First-principles data

neon (Ne) [Fm-3m] / HSE06 hybrid DFT / calculated band gap: 14.92 eV [measured: Ne (Fm-3m): band gap = 21.58 eV (at an unstated temperature, by optical transmission, on a film)]
C9H14N4O [P-1] / r2SCAN+rVV10 / bulk over shear modulus: 1.92 / longitudinal sound speed: 4.09 km/s / transverse sound speed: 2.27 km/s / mean sound speed: 2.53 km/s / Debye temperature: 377 K / minimum lattice thermal conductivity: 1.2 W/(m K)
Ni6InSi [P4/mmm] / r2SCAN meta-GGA / mean Bader basin volume (Ni): 11.2 Å³ / mean Bader basin volume (In): 14.0 Å³ / mean Bader basin volume (Si): 10.8 Å³
ZnTi2Se4 [Fd-3m] / r2SCAN meta-GGA / states at the Fermi level per eV per atom of its element (Zn 3d): 0.006 / states at the Fermi level per eV per atom of its element (Ti 3d): 1.27 / states at the Fermi level per eV per atom of its element (Se 4p): 0.10